DFT results

At the GW (G₀W₀@PBE) level, SnSiC₂ (P-4m2) (under biaxial strain of +3% in the (110) plane, other dimensions fixed) shows a theoretical minimum direct band gap of 2.392 eV.
At the rev-vdW-DF2 level, GeZrO3 (I4/m) (at 0.5 GPa) (remark: doubtful) shows a hole effective mass (harmonic mean over directions) of 1.726 m0.
According to rigid-ion Morse (force field), BST 50/50 (Cm) ((001) in-plane biaxial strain of +3%) (remark: doubtful) has a V/N of 13 Å^3/atom.
At the PET-MAD-S 1.6 (machine-learned potential) level, HfScW2Mo2 (Imm2) shows a V/N of 18 Å^3/atom.
At the GFN1-xTB (tight binding) level, SnGeSi₈C₁₀ (Pm) (remark: doubtful) shows an average electron effective mass of 0.48 m0.
At the PBE level, Al₆P₅As (P3m1) (at 2 GPa) shows an average electron effective mass of 0.32 m0.
According to PET-MAD-S 1.6 (machine-learned potential), SnSi₃O₈ (Pmm2) (uniaxial strain ε = +1% along [001]) has a strain energy E_s of 1.380 meV/atom and a uniaxial stress (+ tensile, − compressive) of 5.008 GPa.
At the PET-MAD-S 1.6+D3(BJ) (machine-learned potential) level, 1T-hafnium(IV) selenide (uniaxial strain ε = -0.8% along [11-20]) shows a V/N of 25 Å^3/atom.
At the PET-OMAD-S (machine-learned potential) level, Pt6TiSi2 (P-62m) shows a G_H of 40.29 GPa, an isotropic Young's modulus in the Voigt–Reuss–Hill (VRH) scheme of 113.8 GPa, a C11 of 281.2 GPa, a C12 of 244.7 GPa, a C13 of 191.5 GPa and a C33 of 210.8 GPa.
At the GLLB-SC level, hafnium zirconate (P2₁) (remark: doubtful) shows a hole effective mass (harmonic mean over directions) of 3.289 m0.
According to PBEsol, wurtzite mercuric telluride (in the CdTe lattice) has a nearest-neighbor distance averaged over all atoms of 2.812 Å and a mean Hg-site bond distance (CN = 4) of 2.813 Å.
At the r2SCAN level, fluorite-type PtAl₂ (Fm-3m) shows a near-Fermi-level density of states (DOS, window half-width ≈ 0.2 eV) of 0.378 states/eV per atom, an average band velocity magnitude at E_F of 10.34 10⁵ m/s, a G_H of 44.59 GPa, an isotropic Young's modulus in the Voigt–Reuss–Hill (VRH) scheme of 121.2 GPa, a C11 of 193.0 GPa and a C12 of 118.5 GPa.
At the LDA+U level, Li2NiMn3O8 (R-3m) (remark: not the ground state) shows a magnetization M of 0.8 μ_B/atom. In experiments on LiNi0.5Mn1.5O4 (alloy, spinel), the saturation moment per atom is 0.469 μB (4.2 K).
According to r²SCAN+rVV10, HgCdSeTe (Pmm2) (under biaxial strain of -3% in the (001) plane, other dimensions fixed) has a strain energy E_s of 19.75 meV/atom and an average in-plane stress (tensile positive) of -3.500 GPa.
At the PET-MAD-S 1.6 (machine-learned potential) level, RuNiAl2 (P4/mmm) (+2% biaxial strain in the (110) plane) shows a V/N of 13 Å^3/atom.
At the PBE level, GeSi₅N₈ (Pm) (under biaxial strain of +1.5% in the (001) plane, other dimensions fixed) shows a nearest-neighbor distance averaged over all atoms of 1.763 Å, a shortest bond length from Si to its first coordination sphere of 1.735 Å and a maximum first-shell bond length around silicon of 1.788 Å.
According to PBEsol, CrZrNbN₃ (I4mm) has a near-Fermi-level density of states (DOS, window half-width ≈ 0.4 eV) of 0.393 states/eV per atom and a maximum local spin moment of 2.583 μB.
At the PBEsol level, GeSi₂C₂Sn (Cm) (uniaxial strain ε = +1.5% along [010]) shows a near-Fermi-level density of states (DOS, window half-width ≈ 0.2 eV) of 0.094 states/eV per atom, a strain energy E_s of 1.388 meV/atom and a uniaxial stress (+ tensile, − compressive) of 2.095 GPa.
According to PBE, C15 Pt₂Sr has a V/N of 20 Å^3/atom.
At the r2SCAN level, metallic rhodium (Fm-3m) (at 2.5 GPa) shows a V/N of 14 Å^3/atom. In the lab, Rh (Fm-3m) at ambient pressure shows a volume of 13.75 Å³/atom (diffraction).
At the SevenNet-0 (machine-learned potential) level, C54 TiSi2 (Fddd) (+2.25% uniaxial strain along [010]) shows a strain energy E_s of 2.966 meV/atom and a uniaxial stress (+ tensile, − compressive) of 3.039 GPa.
According to PBE, LuLaMgO₄ (I4mm) has a V/N of 13 Å^3/atom.
According to PET-OMat-S (machine-learned potential), NbZrCSi (R3m) (remark: without LO-TO splitting) has a top zone-centre optical mode of 593 cm^-1.
At the r2SCAN level, Al2In2BiAs2Sb (Pmm2) (remark: doubtful: the gap is so narrow that the bands may be crossed or inverted) shows a theoretical energy gap of 0.1 eV.